DFT results

With BEEF-vdW, we obtain for Ga2NiCo3 (space group P-3m1) (in the Rh3NiGa2 lattice) a magnetic moment of 0.59 μB/atom. With r2SCAN-L, we obtain for CuPtSr2 (space group P6_3/mmc) ((0001) in-plane biaxial strain of +3%) a N(E) within ~0.2 eV of EF of 0.686 states/eV per atom. When Fe0.3333Co0.3333Ni0.3333 (alloy, Fm-3m) is measured, the saturation moment per atom is 1.7 μB (5 K, SQUID magnetometry). Calculations on NiCoFe (space group Pnma) with r²SCAN yield a magnetic moment of 1.72 μB/atom. Calculations on LaScAg2Cd2As4 (space group P3m1) with GGA-PBEsol yield a volume of 21.9 Å³/atom. Calculations on H4Hg2N2BrCl (space group Pmm2) with r2SCAN+D3(BJ) yield a cell length a of 4.440 angstrom, a b of 6.804 angstrom, a length of lattice vector c of 5.220 angstrom, a density ρ of 5.777 g/cm³ and a ⟨dNN⟩ of 1.509 angstrom. With r²SCAN, we obtain for MgPb2Zn3Te6 (space group P3m1) (on the lattice of MgHg2Zn3Te6) (remark: doubtful) a directionally averaged hole effective mass (harmonic mean) of 0.421 m_0. Calculations on Hf7Pb2O16 (space group R-3) with PET-MAD-S 1.6 (machine-learned potential) yield a volume of 12.7 Å³/atom. Calculations on HgClI (space group P2_1/m) with DFT-LDA yield a directionally averaged hole effective mass (harmonic mean) of 1.080 m_0. With PET-OMAD-S (machine-learned potential), we obtain for ordered VZr0.5Ti0.5Si2 (space group Pm) an isotropic shear modulus μ (Hill approximation) of 98.12 GPa, a Young's modulus (Voigt–Reuss–Hill average) of 243.5 GPa, a Poisson's ratio (Voigt–Reuss–Hill average) of 0.241, a longitudinal sound velocity vl (polycrystalline) of 7.511 km s⁻¹, a transverse elastic wave velocity in the polycrystal of 4.389 km s⁻¹ and a Debye temperature ΘD from the average sound velocity of 595.7 K. With SOGGA, we obtain for Pt7Co (space group I4/mmm) a volume of 14.4 Å³/atom. Calculations on InCuSbSe4 (space group Imma) with r²SCAN yield a volume of 24.6 Å³/atom. With HSE, we obtain for CoLiC4O4 (space group P-43m) (P = 8 GPa) a computed minimum vertical band gap of 5.633 eV.